- B2 GdCd, same cell size and shape as GdMg: GGA-PBEsol (remark: doubtful) density of states within about 0.2 eV of the Fermi level 1.245 states/eV per atom, spin polarisation near the Fermi level 1.09 %
- BaPtSi3 (I4mm): GGA-PBEsol density of states within about 0.2 eV of the Fermi level 0.333 states/eV per atom
- W₂Ti₂Si₃Ge (Pmm2, No. 25): DFT-LDA density of states within about 0.2 eV of the Fermi level 0.416 states/eV per atom
- PdAgCuBi intermetallic (P3m1, No. 156): RPBE density of states within about 0.2 eV of the Fermi level 0.377 states/eV per atom
- Sr₂PdTeO₆ (I4/m, No. 87), same cell size and shape as Sr₂NiTeO₆: WC density of states within about 0.2 eV of the Fermi level 0.220 states/eV per atom
- Hf3CN2 (Immm), on the lattice of Nb3CN2: GGA-PBE density of states within about 0.2 eV of the Fermi level 0.240 states/eV per atom, Drude plasma energy (mean over directions) 7.555 eV, resistivity times mean free path, ρλ (mean over directions) 8.835 10⁻¹⁶ Ω m²
- InGaNAs (P3m1, No. 156): TPSS density of states within about 0.2 eV of the Fermi level 0.369 states/eV per atom
- AgCo (P-6m2): GGA-PBEsol density of states within about 0.2 eV of the Fermi level 1.166 states/eV per atom, mean Fermi velocity 2.939 10⁵ m/s, spin polarisation near the Fermi level -74.12 %, shear modulus (Hill average) 54.12 GPa, Young's modulus (Hill average) 145.6 GPa, elastic constant C11 267.1 GPa
- GeP3 (R-3m), at 2 GPa: PBEsol+D3(BJ) density of states within about 0.2 eV of the Fermi level 0.207 states/eV per atom
- tantalum disulfide (TaS₂) (P-3m1, No. 164), same cell size and shape as HfS₂: r2SCAN+rVV10 density of states within about 0.2 eV of the Fermi level 0.767 states/eV per atom, mean Fermi velocity 3.961 10⁵ m/s
- AgIn₂ intermetallic (R3m, No. 160), at a pressure of 1.5 GPa: DFT-LDA density of states within about 0.2 eV of the Fermi level 0.355 states/eV per atom
- Ti₂ZrCN₂ (I4/mmm, No. 139), (110) biaxial strain, ε = -1.5%: GGA-PBEsol density of states within about 0.2 eV of the Fermi level 0.367 states/eV per atom, energy relative to the unstrained cell 10.24 meV/atom, mean in-plane stress, positive in tension -10.61 GPa
- GaAlNSb (R3m, No. 160): r2SCAN+rVV10 density of states within about 0.2 eV of the Fermi level 0.233 states/eV per atom
- fluorite-type Al₂Cu (Fm-3m, No. 225): rev-vdW-DF2 density of states within about 0.2 eV of the Fermi level 0.283 states/eV per atom, mean Fermi velocity 11.52 10⁵ m/s, shear modulus (Hill average) 54.31 GPa, Young's modulus (Hill average) 136.5 GPa, elastic constant C11 154.1 GPa, elastic constant C12 63.25 GPa; vs experimental value: Al2Cu (I4/mcm): shear modulus 41.4 GPa (4.2 K, ultrasonic pulse-echo), Young's modulus 103 GPa
- gold indium antimonide Au₂In₃Sb (R3m, No. 160), (0001) biaxial strain, ε = -0.75%: GGA-PBEsol density of states within about 0.2 eV of the Fermi level 0.373 states/eV per atom, mean in-plane stress, positive in tension -0.518 GPa
- ordered Sn₀.₅Ge₀.₅C₄ (R3m, No. 160): GGA-PBE density of states within about 0.2 eV of the Fermi level 0.132 states/eV per atom